Measurements on MnO2 (rutile, P42/mnm) find an ordered moment of 2.34 μB (for Mn, neutron scattering). manganese(IV) oxide (#166) was studied in r²SCAN+rVV10 (remark: the magnetic order is undecided), where its largest atom-resolved magnetic moment equals 2.58 μB, its magnetization equals 0.00 T and its energy gain of the FM state over the most stable alternative spin configuration equals 0.0 meV per magnetic atom.